First-principles data

[TPSS] VAu3 (Pm-3m): DOS within ~0.2 eV of EF = 0.849 states/eV per atom, mean Fermi velocity ⟨vF⟩ = 3.066 10⁵ m/s, spin polarisation near the Fermi level = 42.47 %, maximum atom-resolved spin moment = 2.499 μB
[PBE0] Mn2SeTe (Cm): magnetic moment per atom = 0.00 μB/atom
[DFT-r2SCAN] CdAl2O4 (Imma): compression modulus = 198 GPa
[r2SCAN+D3(BJ)-ATM] C7H6FN3O4S2 (P1): cell volume per atom = 11.1 Å3/atom
[PET-OMat-S (machine-learned potential)] Hf2Co6C (Fm-3m): ΔHf = -0.38 eV/atom
[HSE06+D3(BJ)] TaMo2Se4Te2 (P3m1) (remark: doubtful: it includes the strain energy of another functional's geometry): ΔHf = -0.54 eV/atom
[DFT-r2SCAN] ordered Mg0.6Hg0.4Se (R3m): effective mass of electrons = 0.09 m_e
[DFT-PBEsol] Ba2Al2O5 (P4/mmm), at 5 GPa: cell volume per atom = 12.9 Å3/atom
[r2SCAN+SOC] Zr4Ga3Al (Pmm2): DOS within ~0.2 eV of EF = 0.587 states/eV per atom
[DFT-PBEsol] ordered In0.5Ga0.5S0.75Te0.25 (Pm): θD from elastic constants = 244.8 K
[PET-OMat-S (machine-learned potential)] BaZn2Si (R3m): Hill shear modulus = 22.24 GPa, Hill-averaged Young's modulus = 56.40 GPa, elastic constant C11 = 73.07 GPa, elastic constant C12 = 26.08 GPa, elastic constant C13 = 27.88 GPa, elastic constant C33 = 57.15 GPa
[DFT-r2SCAN] In4Ga2P3As3 (P-4m2): cell length a = 4.134 Å, c = 17.64 Å, density = 5.047 g/cm^3, mean nearest-neighbour distance = 2.514 Å
[DFT-r2SCAN] NaRuFeP2 (F222), atomic ordering with I-4m2 symmetry: DOS within ~0.4 eV of EF = 0.528 states/eV per atom
[DFT-r2SCAN] chalcopyrite CuAlTe2, uniaxial strain ε = -1.6% along [100]: cell volume per atom = 27.3 Å3/atom
[DFT-HSE06] ordered TiMnIrGa0.5Al0.5 (P-4m2): maximum atom-resolved spin moment = 1.346 μB
[evGW@r2SCAN] Pb2SnZr3O9 (Cmmm): calculated Eg (direct) = 2.851 eV, median optical transition energy E_med = 6.585 eV
[DFT-r2SCAN] Ag5PdAl9 (R3), biaxially strained by +3.6% in the (10-10) plane, cell otherwise fixed: mean nearest-neighbour distance = 2.622 Å, minimum distance from Ag to its nearest neighbors = 2.625 Å, maximum first-shell bond length around silver = 3.302 Å
[PBE0] BaSr3O3 (Imm2), -1% (001) biaxial strain: calculated bandgap energy = 1.24 eV
[DFT-PBEsol] PdCuIn2 (P-6m2) (remark: without LO-TO splitting): ω_max(Γ) = 193 1/cm
[DFT-HSE06] Rb2SiSb2 (Ibam): density = 3.711 g/cm^3, mean nearest-neighbour distance = 3.046 Å, cell length a = 7.673 Å, b lattice parameter = 14.68 Å, c = 7.032 Å, mean Si-site bond distance (CN = 4) = 2.604 Å
[HSE06+D3(BJ)] UO2Cl2 (R-3m) (remark: doubtful): hole effective mass (harmonic mean over directions) = 2.679 m_e
[MS0] ordered In0.75Al0.25P0.5Sb0.5 (P3m1): cell volume per atom = 28.6 Å3/atom
[DFT-PBEsol] Ba4Ga6O12S (I-43m), cell parameters taken from Sr4Ga6O12S: calculated Eg (direct) = 2.442 eV
[RPA@PBEsol] TaCrAl6 (P4/mmm) (remark: doubtful: it includes the strain energy of another functional's geometry): ΔHf = -0.24 eV/atom
[r2SCAN+D3(BJ)] C10H7N3 (P-1), -1.2% biaxial strain in the (010) plane: E_strain = 0.215 meV/atom, half-trace of the in-plane stress tensor (compression negative) = -0.304 GPa
[PBEsol+D3] Li2HgSiS2Se2 (C2) (remark: doubtful: it includes the strain energy of another functional's geometry): total energy with respect to the Fmm2-ordered phase = 2.593 meV/atom
[DFT-PBEsol] Ta3Sb4 (I4/mmm): cell volume per atom = 20.3 Å3/atom
[sX-LDA] ordered Mg0.5Cd0.5PbO2 (Pmm2): strong optical absorption onset E_onset at 10 μm⁻¹ = 2.622 eV, reflectance (589 nm) = 19.89 %, index of refraction n for 589 nm light = 2.610, optical extinction coefficient at a wavelength of 589 nm = 0.000, index of refraction n for 193 nm light = 1.959, optical extinction coefficient at a wavelength of 193 nm = 1.427
[DFT (LDA)] ordered Cs1.5Rb0.5S (P-4m2): Hill shear modulus = 5.50 GPa, Hill-averaged Young's modulus = 15.17 GPa, elastic constant C11 = 28.39 GPa, elastic constant C12 = 19.75 GPa, elastic constant C13 = 14.48 GPa
[DFT-r2SCAN] Ca5P8 (C2/m), +1% biaxial strain in the (001) plane: cell volume per atom = 22.9 Å3/atom
[PET-OMat-S (machine-learned potential)] TiRu2Pt (P4/mmm): lowest optical-branch frequency at the BZ center (negative for an imaginary mode) = 108.5 1/cm
[rVV10] C15H15N3O2 (P-1): cell length a = 8.144 Å, b lattice parameter = 8.332 Å, c = 11.07 Å, density = 1.411 g/cm^3, mean nearest-neighbour distance = 1.149 Å, minimum distance from H to its nearest neighbors = 1.032 Å; vs measured: a = 8.237, b = 8.499, c = 11.211 Å (single crystal, 130 K, single-crystal diffraction, on the paper's own axes)